Calculated properties

We ran TM on rhombohedral hafnium indium carbide (Hf2InC) (R3m) and found that its cell volume per atom is 17.3 A^3/atom. We ran PET-OMat-S (machine-learned potential) on tetragonal ZrTiCu4In2 (P4/mmm) and found that its cell volume per atom is 16.0 A^3/atom. We ran DFT-PBEsol on hexagonal SrHOI (P63mc) (-3% biaxial strain parallel to (0001)) and found that its cell volume per atom is 20.9 A^3/atom. We ran SG4 on monoclinic Ca3LaPd2Zn4 (C2) and found that its cell volume per atom is 21.6 A^3/atom. We ran EAM (force field) on AlTaW4 (Cmmm) and found that its cell volume per atom is 16.6 A^3/atom. When tetragonal PtZn2In (I-4m2) is calculated with DFT (LDA), the cell volume per atom is 15.1 A^3/atom. We ran DFT-PBEsol on monoclinic Ta2VFeCo2 (C2/m) and found that its cell volume per atom is 12.8 A^3/atom. We ran r2SCAN+SOC on hexagonal CuSn (P6/mmm) and found that its cell volume per atom is 19.1 A^3/atom. Measurements on CuSn (P63/mmc) find a volume of 19.33 Å³/atom (diffraction). We ran MACE-MPA-0 (machine-learned potential) on orthorhombic Ta2WAl9 (Fmmm) and found that its cell volume per atom is 15.0 A^3/atom. We ran DFT-HSE06 on cubic Mg2ScAu (F-43m) and found that its cell volume per atom is 19.3 A^3/atom. When trigonal Zr3S2Se4 (P-3m1) is calculated with HSE06+D3(BJ), the cell volume per atom is 23.0 A^3/atom. When orthorhombic Rb2PdF2Cl2 (Pmm2) is calculated with DFT-r2SCAN, the cell volume per atom is 25.8 A^3/atom. When MgSc2In (P4/mmm) is calculated with PET-OMat-S (machine-learned potential), the cell volume per atom is 22.6 A^3/atom. When wurtzite ZnO (P63mc) (-2.4% biaxial strain in the (10-10) plane) is calculated with DFT-r2SCAN, the cell volume per atom is 11.6 A^3/atom. Experimentally, unstrained ZnO (P63mc) has a volume of 11.90 Å³/atom (293 K, diffraction). We ran DFT (LDA) on tetragonal Cs5AuO2S (P4/mmm) and found that its cell volume per atom is 33.5 A^3/atom. We ran DFT-PBEsol on rhombohedral MgMoBr6 (R-3) and found that its cell volume per atom is 26.2 A^3/atom. When cubic PtAg3 (Pm-3m) (under 2 GPa) is calculated with SevenNet-l3i5 (machine-learned potential), the cell volume per atom is 17.0 A^3/atom. When KMg2Cd2As3 (R-3m) is calculated with DFT-HSE06, the cell volume per atom is 25.9 A^3/atom. We ran MACE-MPA-0 (machine-learned potential) on orthorhombic Ta2Mo2CN3 (Pmm2) and found that its cell volume per atom is 10.6 A^3/atom. When calcium titanate-type magnesium aluminate (+0.75% uniaxial deformation along [100]) is calculated with rigid-ion Morse (force field), the cell volume per atom is 8.5 A^3/atom. As measured, unstrained MgAl2O4 (Fd-3m) has a volume of 9.42 Å³/atom (diffraction). When triclinic BaAuO4 (P-1) is calculated with DFT-PBEsol (remark: doubtful: it relaxed to a cell whose proportions differ from the given one's by over 8%), the cell volume per atom is 15.8 A^3/atom. We ran PET-MAD-S 1.6 (machine-learned potential) on rhombohedral Rb3YCl6 (R-3) and found that its cell volume per atom is 35.6 A^3/atom. When rhombohedral TaWMoC3 (R3) is calculated with HSE12s, the cell volume per atom is 10.5 A^3/atom. We ran DFT-r2SCAN on orthorhombic InAl2P3 (Imm2) (under 3 GPa) and found that its cell volume per atom is 21.3 A^3/atom.